Simulation summary

orthorhombic ScZrP$_{2}$ (scandium zirconium phosphide) (space group Imma) was studied in MS-B86bl (remark: doubtful: it includes the strain energy of another functional's geometry), where its energy relative to the R$\bar{3}$m ordering equals 0.254 meV atom⁻¹.

Within HSE12s, tetragonal UPdSb$_{2}$ (uranium palladium antimonide) (space group P4/nmm) is found to have a theoretical band gap E$_{g}$ of 0.0 eV.

orthorhombic Sc$_{3}$Sb$_{2}$Se (space group Immm) was studied in HSE12s+SOC, where its theoretical band gap E$_{g}$ equals 0.0 eV.

Li3AgAl4O8 (space group R-3m) was studied in GGA-PBEsol, where its conduction-band effective mass equals 0.67 m_0.

Within LDA, orthorhombic Ba$_{3}$ZrTi$_{2}$O$_{9}$ (barium zirconium titanium oxide) (space group Pmm2) (+3% biaxial strain in the (010) plane, other dimensions held) is found to have a theoretical minimum vertical band gap of 2.516 eV.

rhombohedral diarsenic trioxide (As$_{2}$O$_{3}$) (space group R3m) (-3% uniaxial strain along [1-100]) was studied in rVV10 (remark: doubtful: it relaxed to a cell whose proportions differ from the given one's by over 8%), where its harmonic mean of the directional hole effective masses equals 1.083 m_0, its strain energy E$_{s}$ equals 5.622 meV atom⁻¹ and its uniaxial tensile stress (negative in compression) equals -3.279 GPa.

Within r²SCAN, rhombohedral Ni-Co-Cu-Al compound NiCo$_{2}$CuAl$_{4}$ (space group R$\bar{3}$m) is found to have an electronic density of states near the Fermi level (within about 0.2 eV) of 0.453 states/eV per atom.

In experiments on Pb2YSbO6 (C2/c), the volume is 14.33 Å³/atom (300 K, diffraction). cubic Pb$_{2}$YSbO$_{6}$ (space group Fm$\bar{3}$m) was studied in HSE, where its V/N equals 14 A^3/atom.

cubic Ti-Mn-Fe-Pt compound TiMnFePt (space group F$\bar{4}$3m) (+0.75% biaxial strain in the (001) plane) was studied in MACE-MPA-0 (machine-learned potential), where its strain energy E$_{s}$ equals 0.473 meV atom⁻¹ and its average in-plane stress (tensile positive) equals 0.743 GPa.

Within GGA-PBEsol, Ti2MnRu3 (space group P4/mmm) (on the lattice of V2MnRu3) is found to have a net magnetic moment μ of 0.5 μB/atom.

Within PBEsol+DMFT, tetragonal In-Sc-Ni compound InSc$_{2}$Ni (space group P4/mmm) is found to have a largest persistent d-electron local moment in the paramagnet of 0.077 μB, a largest instantaneous d-shell magnetic moment of 1.010 μB and a quasiparticle mass enhancement of 1.108.

orthorhombic Al2GaInSb4 (space group P222, #16) (+3.38% shear strain between [010] and [100]) was studied in r2SCAN+D3(BJ), where its electronic density of states near the Fermi level (within about 0.2 eV) equals 0.346 states/eV per atom.

La2Pd2Ag (space group Cmmm) (-3% biaxial strain in the (001) plane) was studied in LDA, where its electronic density of states near the Fermi level (within about 0.2 eV) equals 0.708 states/eV per atom.

Within WC, tetragonal Ru-Co-Pt-Ni compound RuCo$_{3}$Pt$_{2}$Ni$_{2}$ (space group P$\bar{4}$m2) (at 4 GPa) is found to have a theoretical band gap E$_{g}$ of 0.0 eV.

Within HSE, trigonal Ni-Pt-Al compound Ni$_{2}$PtAl$_{3}$ (space group P3m1) is found to have a theoretical band gap E$_{g}$ of 0.0 eV.

Within GGA-PBEsol, monoclinic Ti$_{2}$Ta$_{3}$Si$_{4}$ (titanium tantalum silicide) (space group P2$_{1}$/c) is found to have a formation energy per atom of -0.7 eV/atom.